Simulation summary

| Crystal | Space group | System | lab value | Theory | Remark | Result |
|---|---|---|---|---|---|---|
| LiTaO3 | P4/mbm, #127 | - | - | r²SCAN | - | reciprocal of the direction-averaged inverse hole effective mass 1.727 m_e |
| Co6ZrSiGe5 | P-6m2 | +0.5% uniaxial strain along [1-100] | - | PET-OMat-S (machine-learned potential) | - | volume per atom 13.1 Å3/atom |
| SiS2 | I-42d, #122 | on the lattice of GeS2 | unstrained SiS2 (bulk chain structure of edge-sharing tetrahedra, Ibam): highest zone-centre phonon = 630 cm⁻¹ (Raman) | optB88-vdW | doubtful: it relaxed to a cell whose proportions differ from the given one's by over 8%; without LO-TO splitting | highest Γ-point phonon frequency 497 cm⁻¹ |
| RbZn4As3 | P4/mmm | +1.5% biaxial strain in the (001) plane, other dimensions held | - | LDA | - | ΔE vs. the undeformed cell 2.938 meV per atom; direction-averaged in-plane stress σip (positive for tension) 1.642 GPa |
| AgCu4Al5 | C2/m, #12 | +1.2% uniaxial strain along [010] | - | GGA-PBE | - | calculated bandgap energy 0.00 eV |
| LiSbS2 | C2/c | - | - | PET-MAD-S 1.6+D3(BJ) (machine-learned potential) | - | ΔHf -0.87 eV atom⁻¹ |
| LaLuAl2O6 | I-42m, #121 | - | - | GGA-PBEsol | - | reciprocal of the direction-averaged inverse hole effective mass 1.047 m_e |
| PbBrI | - | two-dimensional structure | - | GGA-PBEsol | doubtful | E_vac − E_VBM 6.73 eV |
| sphalerite (ZnS) | - | -3.6% biaxial strain in the (001) plane | unstrained ZnS (F-43m): volume = 19.78 Å³/atom (diffraction) | PET-OMat-S (machine-learned potential) | - | volume per atom 19.5 Å3/atom |
| CdZnO2 | P-4m2 | +0.75% uniaxial strain along [100] | - | TPSS | doubtful: so small a gap may close between the k-points | calculated bandgap energy 0.02 eV |
| ScGaO3 | C2/m, #12 | - | - | GGA-PBE | - | volume per atom 12.2 Å3/atom |
| InSbTe4 | Cmmm, #65 | - | - | GGA-PBE | without LO-TO splitting | highest Γ-point phonon frequency 133 cm⁻¹ |
| PbCu2S2 | I4/mmm, #139 | - | - | GGA-PBEsol | without LO-TO splitting | highest Γ-point phonon frequency 291 cm⁻¹ |
| CdSnSiGeO7 | P1 | - | - | HSE06@PBE | - | calculated bandgap energy 4.14 eV |
| D022 TiAl3 | - | - | - | GGA-PBEsol | - | resistivity–mean free path product in the basal plane 14.09 10⁻¹⁶ Ω m²; ρλ product along [001] 15.15 10⁻¹⁶ Ω m² |
| ordered Hf0.4Ti0.6N | C2/m, #12 | - | - | r²SCAN | - | average DOS within approximately ±0.2 eV of the Fermi level 0.388 states/eV per atom |